IrCuAl₆ [P-6m2] / PET-MAD-S 1.6 (machine-learned potential) / VRH shear modulus G: 16.24 GPa / Young's modulus (Voigt–Reuss–Hill average): 46.61 GPa / C11: 151.4 GPa / C12: 148.5 GPa / C13: 63.70 GPa / C33: 220.6 GPa
C15 HfNi₂ [Fd-3m] / PET-OMat-S (machine-learned potential) / VRH shear modulus G: 69.87 GPa / Young's modulus (Voigt–Reuss–Hill average): 184.8 GPa / C11: 248.3 GPa / C12: 136.3 GPa / C44: 80.99 GPa / ν_VRH: 0.323
wurtzite InN [P63mc] / PBEsol / VRH shear modulus G: 53.91 GPa / Young's modulus (Voigt–Reuss–Hill average): 143.1 GPa / C11: 216.8 GPa / C12: 109.5 GPa / C13: 90.46 GPa / C33: 225.3 GPa [experimental value: C12 104 GPa (298 K); InN (P63mc): C11 225 GPa (film, grazing-incidence inelastic x-ray scattering), C13 108 GPa (film, grazing-incidence inelastic x-ray scattering), C33 265 GPa (film, grazing-incidence inelastic x-ray scattering)]
RuNi₂Ge₆ [P-3m1] / PET-OMat-S (machine-learned potential) / VRH shear modulus G: 26.48 GPa / Young's modulus (Voigt–Reuss–Hill average): 73.65 GPa / C11: 143.1 GPa / C12: 102.0 GPa / C13: 89.22 GPa / C33: 164.5 GPa
Bi₂O₂Se [I4/mmm] / PBEsol / VRH shear modulus G: 34.72 GPa / Young's modulus (Voigt–Reuss–Hill average): 91.98 GPa / C11: 164.3 GPa / C12: 78.65 GPa / C13: 47.75 GPa [experimental value: Young's modulus 59.9 GPa]
CeIrAs [P6₃/mmc] / PBEsol / VRH shear modulus G: 24.03 GPa / Young's modulus (Voigt–Reuss–Hill average): 68.19 GPa / C11: 230.4 GPa / C12: 214.3 GPa / C13: 82.80 GPa / C33: 149.8 GPa
Al2GaSb2As [P3m1] / PET-OMat-S (machine-learned potential) / VRH shear modulus G: 29.74 GPa / Young's modulus (Voigt–Reuss–Hill average): 74.57 GPa / C11: 93.45 GPa / C12: 31.07 GPa / C13: 24.57 GPa / C33: 107.0 GPa
Ag₂Nb₈O₂₁ [C2/m] / SevenNet-l3i5 (machine-learned potential) / VRH shear modulus G: 54.77 GPa / Young's modulus (Voigt–Reuss–Hill average): 150.3 GPa / ν_VRH: 0.372 / longitudinal acoustic velocity (polycrystalline average): 6.784 km s⁻¹ / vt (polycrystal): 3.066 km s⁻¹ / Debye temperature derived from elastic moduli: 450.8 K
hexagonal WO₃ [P6/mmm] / PBEsol / VRH shear modulus G: 116.3 GPa / Young's modulus (Voigt–Reuss–Hill average): 288.6 GPa / C11: 388.5 GPa / C12: 91.57 GPa / C13: 32.36 GPa
SrSnO3 [Pm-3m], on the lattice of SrTiO3 / r2SCAN / VRH shear modulus G: 135.0 GPa / Young's modulus (Voigt–Reuss–Hill average): 348.2 GPa / C11: 526.1 GPa / C12: 150.5 GPa / C44: 108.0 GPa
TaP [I41md] / PBE / VRH shear modulus G: 119.0 GPa / Young's modulus (Voigt–Reuss–Hill average): 299.3 GPa / C11: 354.0 GPa / C12: 165.5 GPa / C13: 133.4 GPa / C33: 291.8 GPa
In6N5P [Cm] / GFN1-xTB (tight binding) / VRH shear modulus G: 23.80 GPa / Young's modulus (Voigt–Reuss–Hill average): 64.28 GPa